Within HSE06, CsSrCaO6Cl (R3) is found to have a calculated band gap of 3.58 eV.
VAu (P4/mmm) (uniaxially strained by -3% along [001]) was studied in PBEsol+DMFT, where its calculated band gap equals 0.00 eV.
Ti2NbSb (Ama2) (ε_biax = -2.25% in the (001) plane, all other strains zero) was studied in WC, where its calculated band gap equals 0.00 eV.
BaBiCuTe3 (Cmcm) (keeping the BaYCuTe3 lattice) was studied in B3PW91, where its calculated band gap equals 1.95 eV.
Experiment gives unstrained ScCuO2 (phase not stated) an optical gap of 3.3 eV. hexagonal delafossite ScCuO2 (under +1.2% shear between [1-100] and [11-20]) was studied in HSE06, where its calculated band gap equals 3.70 eV.
Ru2Mo2Si3Ge (P4mm) was studied in HSE06, where its calculated band gap equals 0.00 eV.
Within HSE06, Zn2SnGeP4 (C2) (ordered variant in I-4) is found to have a calculated band gap of 1.95 eV.
Within LDA, Ti4S2Se5Te (P3m1) (keeping the Hf4S2Se5Te lattice) is found to have a calculated band gap of 0.00 eV.
Nb2Si3C5 (I-4m2) ((001) in-plane biaxial strain of -3.6%) was studied in LDA, where its calculated band gap equals 0.00 eV.
In experiments on Ag3PS4 (Pmn21), the optical gap is 2.43 eV (at room temperature, by diffuse reflectance). Ag3PS4 (I-42m) was studied in HSE06, where its calculated band gap equals 2.21 eV.
Within HSE06, In5AlN6 (Pm) is found to have a calculated band gap of 1.00 eV.
SnPt4Se10 (C2/m) (at a pressure of 3 GPa) was studied in MVS, where its calculated band gap equals 0.00 eV.
Within HSE06, BaRu2SiP (I4mm) (uniaxially strained by -3% along [001]) is found to have a calculated band gap of 0.00 eV.
GaAlPAs (Pmm2) ((001) in-plane biaxial strain of -3%) was studied in evGW@r²SCAN, where its calculated band gap equals 1.73 eV.
Within HSE06, PbZnS2 (P4/mmm) is found to have a calculated band gap of 0.00 eV.
C5N4 (R3c) was studied in HSE06+D3, where its calculated band gap equals 7.66 eV.
C4Cl3CoO4Ge (R3) (keeping the C4Cl3CoO4Si lattice) was studied in DD-r²SCANH, where its calculated band gap equals 6.65 eV.
Experiment gives HgSe (F-43m) a band gap of 0.0 eV (zero-gap material). zinc-blende HgSe (F-43m) was studied in vdW-DF3-opt1, where its calculated band gap equals 0.00 eV.
NbAlMo6 (P4/mmm) was studied in HSE06, where its calculated band gap equals 0.00 eV.
rhombohedral KNbO3 (R3m) (ε_biax = +2% in the (10-10) plane, all other strains zero) was studied in B3PW91, where its calculated band gap equals 3.93 eV.
BeZnSiGeAs4 (C2) (ordered variant in I-4) was studied in evGW0@r²SCAN, where its calculated band gap equals 1.40 eV.
FeIn2 (Fddd) (keeping the OsIn2 lattice) was studied in r²SCAN, where its calculated band gap equals 0.00 eV.
Within HSE12s, SrZrO3 (R-3c) is found to have a calculated band gap of 5.54 eV.
CsPbBr3 (I4/mcm) was studied in TPSS, where its calculated band gap equals 2.01 eV.